revTPSS gives the (11-20) surface of cesium thallium oxide CsTlO<sub>2</sub> (space group R-3m, rhombohedral) (7.1 Å thick film) (remark: doubtful: it includes the strain energy of another functional's geometry) a surface energy per unit area of 0.2 J/m^2.

PBEsol gives Cl replacing N in hafnium nitride (space group P6<sub>3</sub>/mmc, hexagonal) (1 of 16 replaced) a DOS within ~0.4 eV of E<sub>F</sub> of 0.256 states/eV per atom.

r²SCAN gives the (100) surface of Ga<sub>5</sub>P<sub>2</sub>Sb<sub>3</sub> (space group Imm2, orthorhombic) (4.1 Å thick film) a surface energy per unit area of 0.5 J/m^2.

rVV10 predicts that a two-dimensional crystal of hafnium disulfide (space group R-3m, rhombohedral) (1-layer-thick film) has an electron affinity χ of 5.2 eV.

r²SCAN gives Ag replacing Mg in magnesium aluminum boride Mg<sub>2</sub>Al<sub>3</sub>B<sub>10</sub> (space group P6/mmm, hexagonal) (12.5% Ag substitution) (remark: doubtful: differences from other cells or methods may come from unequal k-meshes, smearings or other settings) a DOS within ~0.4 eV of E<sub>F</sub> of 0.106 states/eV per atom.

GAM predicts that Ta<sub>3</sub>WRu<sub>2</sub> intermetallic (space group P4/mmm, tetragonal) has a DOS within ~0.2 eV of E<sub>F</sub> of 0.706 states/eV per atom.

r²SCAN gives the (11-20) surface of Al<sub>4</sub>AsP<sub>3</sub> (space group P3m1, trigonal) (9.7 Å thick film) an ionization potential (IP) of 5.9 eV.

rVV10 gives P replacing Te (next to 3 Hf) in Hf<sub>2</sub>Se<sub>4</sub>TaTe<sub>2</sub> (space group P3m1, trigonal) (1 of 8 replaced) a DOS within ~0.4 eV of E<sub>F</sub> of 0.355 states/eV per atom.

PBEsol predicts that Rb replacing K in a sheet of Cl<sub>4</sub>KOOs (1 of 4 replaced) has a vacuum work function of 6.6 eV.

PBEsol gives a neutral Sn-site vacancy (3-fold site) in potassium sodium tin chloride KNaSn<sub>2</sub>Cl<sub>6</sub> (space group R3, rhombohedral) (30-atom supercell, elemental reference states) a defect formation enthalpy ΔH<sub>f</sub> of 1.3 eV.

In experiments on IrSn2 (Fm-3m), the band gap is 0 eV (a metal, no gap). HSEsol gives IrSn<sub>2</sub> intermetallic (space group Fm-3m, cubic) a theoretical energy gap of 0.0 eV.

PBEsol+D3(BJ) gives the (010) surface of indium aluminum telluride InAlTe<sub>3</sub> (space group Cc, monoclinic) (12.9 Å thick film) an electron affinity χ of 4.1 eV.

WC predicts that Zr substituting for Ta (site 1 of 3) in TaMoC2 (space group P3) (1 in 9) has a DOS within ~0.4 eV of E<sub>F</sub> of 0.328 states/eV per atom.

PET-OMAD-S+D3(BJ) (machine-learned potential) predicts that Ga<sub>2</sub>In<sub>2</sub>SSe<sub>2</sub>Te (space group Pm, monoclinic) has a volume of 26 Å^3/atom.

HSE06 predicts that the (001) surface of Pd<sub>4</sub>Al intermetallic (space group P2<sub>1</sub>3, cubic) (9.9 Å thick film) has a DOS within ~0.2 eV of E<sub>F</sub> of 0.268 states/eV per atom.

LDA (VWN) gives AsNp<sub>2</sub>P (space group P4/mmm, tetragonal) a DOS within ~0.4 eV of E<sub>F</sub> of 2.531 states/eV per atom, a spin polarisation near the Fermi level of 85.81 % and a maximum atom-resolved spin moment of 3.465 μB.

optPBE-vdW gives the (101) surface of Sr<sub>4</sub>IrAu intermetallic (space group P4/mmm, tetragonal) (16.9 Å thick film) a vacuum work function of 2.9 eV.

PBEsol gives Zr replacing Hf in C14 HfMn<sub>2</sub> (1 of 12 replaced) (remark: doubtful: the cells may be in different spin or electronic states, so their differences needn't come from the stated change) a substitutional energy of 0.2 eV.

LDA predicts that a neutral Cd-site vacancy (site 3 of 4) in Cd<sub>2</sub>S<sub>2</sub>SeZn (space group Cm, monoclinic) (calculated in a cell of 24 atoms) has a theoretical largest spacing between adjacent energy levels near the Fermi level of 0.842 eV and a theoretical gap between the highest occupied and lowest unoccupied levels of 0.000 eV.

PBEsol+DMFT gives the (010) surface of CoAsS (space group Pmn21) (4.5 Å film) a maximum dynamically screened moment of a d shell in the paramagnetic state of 0.392 μB, a max. d-shell μ<sub>inst</sub> of 1.438 μB and a quasiparticle mass enhancement of 1.729.

PBEsol predicts that Cr substituting for Mn in Sc2TiMnSi2 (space group P-4m2) (1 in 4) has a substitutional energy of 0.4 eV.

In the lab, LaScO3 (Pnma) shows a band gap of 6.0 eV (onset of optical conductivity). HSE06 predicts that LaScO3 (space group R-3c) has a theoretical energy gap of 5.8 eV.

PBEsol gives Ta<sub>3</sub>NbCo<sub>8</sub> intermetallic (space group Imm2, orthorhombic) a DOS within ~0.4 eV of E<sub>F</sub> of 1.435 states/eV per atom, a spin polarisation near the Fermi level of -2.05 %, a maximum atom-resolved spin moment of 0.115 μB and a mixing energy relative to TaCo<sub>2</sub> and NbCo<sub>2</sub> in the P63/mmc structure of -0.072 meV/atom.

PBEsol predicts that the (100) surface of barium cadmium phosphide Ba<sub>2</sub>CdP<sub>2</sub> (space group Cmc2<sub>1</sub>, orthorhombic) (8.9 Å thick film) has an ionization potential (IP) of 3.4 eV.

LDA gives a neutral Ga-site vacancy (site 1 of 3) in gallium aluminum arsenide Ga<sub>5</sub>Al<sub>2</sub>As<sub>7</sub> (space group Imm2, orthorhombic) (calculated in a cell of 28 atoms) (remark: doubtful) a net spin magnetization integrated over the cell of 0.098 μB and a maximum atom-resolved spin moment of 0.014 μB.

HSE06+D3 gives a two-dimensional crystal of MoS<sub>2</sub>Se<sub>2</sub>W (space group P2/m, monoclinic) (1-layer-thick film) (remark: doubtful) an ionization potential (IP) of 6.3 eV.

MGGAC predicts that the strontium yttrium chromium oxide SrYCr<sub>2</sub>O<sub>8</sub> (space group I-4m2, tetragonal) has a DOS within ~0.4 eV of E<sub>F</sub> of 0.307 states/eV per atom, a spin polarisation near the Fermi level of 97.12 % and a maximum atom-resolved spin moment of 0.524 μB.

WC predicts that a neutral Cs vacancy in Cs2KIrH6 (space group Fm-3m) (40-atom cell) has a net spin magnetization integrated over the cell of 1 μB and a maximum atom-resolved spin moment of 0.220 μB.

HSE06+D3 predicts that a two-dimensional crystal of Br<sub>2</sub>FY (space group P6<sub>3</sub>/mmc, hexagonal) (3-layer) has an electron affinity χ of 3.1 eV.

HSE06 predicts that the (110) surface of Ta5Pt (space group C2/m) (6.3 Å film) has a vacuum work function of 3.9 eV.

Measurements on AlN (P63mc) find a shear modulus of 126 GPa (ceramic, hot-pressed), a Young's modulus of 350 GPa (typical value) and a Poisson's ratio of 0.25 (ceramic, 298 K). HSE06 gives zinc-blende aluminum nitride a Hill shear modulus of 130.1 GPa, an isotropic Young's modulus in the Voigt–Reuss–Hill (VRH) scheme of 324.0 GPa, an elastic stiffness c11 of 307.1 GPa, an elastic stiffness c12 of 164.5 GPa, an elastic stiffness c44 of 194.4 GPa and a ν<sub>VRH</sub> of 0.245.

r²SCAN+SOC predicts that the (001) surface of hafnium tantalum niobium germanide Hf<sub>2</sub>TaNbGe<sub>2</sub> (space group Immm, orthorhombic) (14.7 Å thick film) has a vacuum work function of 3.2 eV.